Computed values

Pt3AgCu4 (space group P2/m) by GGA-PBEsol -> energy of formation -0.08 eV/atom
MgMoN2 (space group P63mc) by r²SCAN -> hole mass (harmonic mean over directions) 0.700 m_e, median energy of the optical transitions 4.296 eV
SnS2, sheet, +1.2% biaxial strain in its plane by PET-OMAD-S (machine-learned potential) (remark: without LO-TO splitting) -> top optical phonon 343 cm-1
Bi$_2$GdO$_4$Cl (space group P4/mmm) by PBE0 -> calculated band gap 3.04 eV; vs lab value: band gap = 2.34 eV (powder, diffuse reflectance)
Ni$_6$Sc$_2$B (space group Fm$\bar{3}$m), under uniaxial strain of +2.4% in the [110] direction by rMS-RPBEl -> density of states within about 0.2 eV of the Fermi level 0.595 states/eV per atom
ReTa$_2$S$_3$Se$_3$ (space group Cm) by r2SCAN+D3(BJ) -> energy of formation -0.97 eV/atom
WNb$_3$S$_6$ (space group R3) by PET-OMAD-S (machine-learned potential) -> lowest optical phonon at the zone centre (negative if imaginary) 125.1 cm⁻¹
C$_6$H$_9$N$_3$S$_2$ (space group P2$_1$), +1.2% equibiaxial strain in (001) by rVV10 -> mean electron mass 1.95 m_e
IrCoGe$_2$ (space group P2$_1$) by MACE-MPA-0 (machine-learned potential) -> energy of formation -0.19 eV/atom
Ni$_5$Fe$_3$Mn$_2$ (space group P4/mmm) by GGA-PBEsol (remark: without LO-TO splitting) -> top optical phonon 291 cm-1
ordered AlAs$_{0.125}$P$_{0.375}$Sb$_{0.5}$ (space group C2) by r²SCAN -> volume 24.9 Å³/atom
Al3AuO6 (space group P-1) by MACE-MPA-0 (machine-learned potential) -> bulk modulus 166 GPa